DFT results

With r²SCAN, we obtain for the (010) surface of Ni3Te2 [P2_1/m] (film 3.7 angstroms in thickness) a calculated energy band gap of 0.00 eV.
With PBEsol, we obtain for the (11-20) surface of FeCuSe2 [P3m1] (film 5.9 angstroms in thickness) a calculated energy band gap of 0.00 eV.
When bulk Mg3P2 (Ia-3) is measured, the band gap is 1.6 eV (approximate value). Calculations on the (111) surface of Mg3P2 [Pn-3m] (10.4 Å film) with PBE yield a calculated energy band gap of 1.30 eV.
Experiment gives Ti2MgO5 (Cmcm) a band gap of 3.6 eV (298 K). Calculations on karrooite (Ti2MgO5) with r²SCAN yield a calculated energy band gap of 3.28 eV.
Calculations on the (10-10) surface of GaAl5N6 [P31m] (film 14.1 angstroms in thickness) with PW91 yield a calculated energy band gap of 3.01 eV.
Measurements on bulk Si3N4 (amorphous) find a band gap of 5.0 eV (stoichiometric). Calculations on the (0001) surface of β-Si3N4 [P63/m] (4.4 Å film) with PBEsol yield a calculated energy band gap of 1.28 eV.
With HSE06@PBE, we obtain for Cd3SSe2 [Imm2] a calculated energy band gap of 1.53 eV.
As measured, GaLiS2 (Pna21) has an optical gap of 4.02 eV (at 80 K, from a Tauc plot of absorption, on a single crystal). With HSE06@PBE, we obtain for GaLiS2 [I-42d] a calculated energy band gap of 4.03 eV.
Experiment gives bulk Pt (Fm-3m) a band gap of 0 eV (a metal, no gap). With PBE, we obtain for the (11-20) surface of hcp Pt [P63/mmc] (4.1 Å film) a calculated energy band gap of 0.00 eV.
In experiments on bulk CdSe0.4Te0.6 (alloy), the band gap is 1.32 eV (minimum of gap versus composition). With HSE06, we obtain for the (010) surface of Cd5Se2Te3 [Cm] (film 6.9 angstroms in thickness) a calculated energy band gap of 2.22 eV.
Measurements on Mg (phase not stated) find a band gap of 0 eV (a metal, no gap). Calculations on face-centered cubic Mg with r2SCAN+D4 yield a calculated energy band gap of 0.00 eV.
Calculations on calcite-type AlBO3 [R-3c] with GW (G₀W₀@PBE) yield a calculated energy band gap of 8.54 eV.
With r²SCAN, we obtain for the (110) surface of alpha-MoSi2 [I4/mmm] (6.8 Å film) a calculated energy band gap of 0.00 eV.
With PBE, we obtain for a film, in (110) orientation, of AlAs (approx. thickness 10 Å, Sb instead of the outermost As) a calculated energy band gap of 0.30 eV.
As measured, Sb2Te3 (layered quintuple-layer structure, R-3m) has a band gap of 0.2 eV (scanning tunneling spectroscopy). Calculations on Sb2Te3 [Pnma] with HSE06@PBE (remark: doubtful) yield a calculated energy band gap of 0.66 eV.
With PBEsol, we obtain for GaScN2 [Pmn2_1] a calculated energy band gap of 2.79 eV.
Calculations on a film, in (110) orientation, of AlN (approx. thickness 11 Å, B instead of the outermost Al) with PBE yield a calculated energy band gap of 1.28 eV.
Measurements on bulk C (diamond) find a band gap of 5.47 eV (near room temperature). Calculations on the (10-11) surface of hexagonal diamond (C) (hydrogen-terminated film, 12.5 Å thick) with r²SCAN yield a calculated energy band gap of 2.63 eV.
Calculations on a (100) film of Pd2InSb (about 8 Å thick (on the ordered crystal's own axes), with Au for the outermost In) with WC yield a calculated energy band gap of 0.00 eV.
Calculations on the (001) surface of VTa2C3 [Immm] (film 18.6 angstroms in thickness) with r²SCAN yield a calculated energy band gap of 0.00 eV.
With LAK, we obtain for Pd3NiGe2Si2 [Pm] a calculated energy band gap of 0.00 eV.
With HSEsol, we obtain for Sn2CdCaO6 [R3] a calculated energy band gap of 3.15 eV.
As measured, bulk Bi2Se3 (tetradymite, R-3m) has a band gap of 0.27 eV (298 K). Calculations on the (001) surface of orthorhombic Bi2Se3 (film 11.4 angstroms in thickness) with HSE06@PBE yield a calculated energy band gap of 1.85 eV.
With r2SCAN0, we obtain for Ga4RbCs3S8 [C2] a calculated energy band gap of 5.28 eV.
Calculations on an ultrathin sheet of In4TeSSe2 [Cm] (thickness of 2 layers) with HSE06@PBE yield a calculated energy band gap of 1.53 eV.
Calculations on KLiHfN2 [P-4m2] with PBE yield a calculated energy band gap of 1.76 eV.
Calculations on the (11-20) surface of GaInAsSb [R3m] (film 6.5 angstroms in thickness) with PBEsol (remark: doubtful: the gap is so narrow that the bands may be crossed or inverted) yield a calculated energy band gap of 0.07 eV.
With PBEsol, we obtain for the (100) surface of Hg5Se4Te [I-4m2] (film 8.8 angstroms in thickness) a calculated energy band gap of 0.46 eV.
With r2SCAN+rVV10, we obtain for Bi2Sb2S3Se3 [Cm] a calculated energy band gap of 0.42 eV.
With LDA, we obtain for the (110) surface of Cu2Ni [Fm-3m] (film 7.5 angstroms in thickness) a calculated energy band gap of 0.00 eV.
Calculations on AlAuTe2 [Cm] with PBEsol yield a calculated energy band gap of 0.00 eV.
In experiments on Si (Fd-3m), the band gap is 1.17 eV (indirect). Calculations on diamond cubic Si [Fd-3m] with SCAN yield a calculated energy band gap of 0.83 eV.